{"formula": "TlK2AsCl6", "sg": "R3", "case": "+0.8% biaxial strain in the (11-20) plane", "xc": "PBEsol", "energy relative to the unstrained cell [meV/atom]": 0.260, "mean in-plane stress, positive in tension [GPa]": 0.171}
{"formula": "NbTaRb2O6", "sg": "Imm2", "xc": "HSE06+BSE", "binding energy of the lowest direct exciton [eV]": 0.447, "refractive index at 589 nm with excitons": 2.292}
{"formula": "VCu2AgSe4", "sg": "P-42m", "xc": "mBEEF", "formation energy [eV per atom]": -0.47}
{"formula": "SnSc3O", "sg": "Pm-3m", "case": "on the lattice of La3SnO", "xc": "LDA", "density of states within about 0.2 eV of the Fermi level [states/eV per atom]": 1.560}
{"formula": "Al5Ga3As4P4", "sg": "R3m", "xc": "r²SCAN", "lowest optical phonon at the zone centre (negative if imaginary) [cm⁻¹]": 38.63, "mean lattice thermal conductivity at 300 K [W/(m K)]": 32.41, "lattice thermal conductivity across the c axis at 300 K [W/(m K)]": 39.84, "lattice thermal conductivity along the c axis at 300 K [W/(m K)]": 17.54, "mean lattice thermal conductivity at 300 K with a single isotope of each element [W/(m K)]": 32.85}
{"formula": "HfZnN2", "sg": "R-3m", "xc": "PBEsol", "hole mass (harmonic mean over directions) [m_e]": 0.493}
{"formula": "Pb6Sn3Si", "sg": "R3m", "xc": "LDA", "density of states within about 0.2 eV of the Fermi level [states/eV per atom]": 0.234}
{"formula": "NaKS", "sg": "P63/mmc", "xc": "MACE-MPA-0 (machine-learned potential)", "bulk modulus [GPa]": 23}
{"formula": "Ba4SiGeO8", "sg": "Pmn21", "case": "at 16 GPa", "xc": "MS1", "volume [Å³ per atom]": 14.3}
{"formula": "PdFeScZr", "sg": "I4/mmm", "xc": "PET-OMat-S (machine-learned potential)", "volume [Å³ per atom]": 16.9}
{"formula": "GaZn2NaO4", "sg": "I-42m", "case": "+2% biaxial strain in the (110) plane", "xc": "r²SCAN", "lowest optical phonon at the zone centre (negative if imaginary) [cm⁻¹]": 143.3, "mean electronic relative permittivity": 3.619, "long-wavelength refractive index (mean over directions)": 1.902}
{"formula": "RhIr5Si4", "sg": "C2/m", "xc": "r²SCAN", "density [g/cm³]": 13.91, "mean distance to the nearest neighbour [Å]": 2.411, "lattice constant a [Å]": 12.33, "lattice constant b [Å]": 3.987, "lattice constant c [Å]": 6.896, "β of the conventional cell [°]": 124.0}
{"formula": "CdMgO2", "sg": "I-42d", "xc": "PBEsol", "remark": "without LO-TO splitting", "highest zone-center phonon frequency [cm⁻¹]": 546}
{"formula": "Ag2BeSiTe4", "sg": "I-4", "xc": "PBEsol", "elastic constant C13 [GPa]": 44.80, "elastic constant C33 [GPa]": 66.29, "elastic constant C44 [GPa]": 27.53, "Poisson's ratio (Hill average)": 0.327, "longitudinal speed of sound in a polycrystal [km/s]": 3.744, "transverse speed of sound in a polycrystal [km/s]": 1.897}
{"formula": "HfZr3Ge4Sb4", "sg": "I4mm", "xc": "PET-OMAD-S (machine-learned potential)", "bulk modulus [GPa]": 101}
{"formula": "Pd (palladium)", "sg": "Fm-3m", "observed": "C44 71.73 GPa (single crystal, 300 K), Poisson's ratio 0.375, longitudinal speed of sound 4.57 km/s (ultrasonic), transverse speed of sound 1.958 km/s (298 K, quasi-isotropic), Debye temperature 270 K (resistivity, Bloch-Grüneisen fit, high-temperature value (theta/3 to theta))", "xc": "PBEsol", "elastic constant C44 [GPa]": 77.62, "Poisson's ratio (Hill average)": 0.379, "longitudinal speed of sound in a polycrystal [km/s]": 4.774, "transverse speed of sound in a polycrystal [km/s]": 2.108, "elastic Debye temperature [K]": 290.3}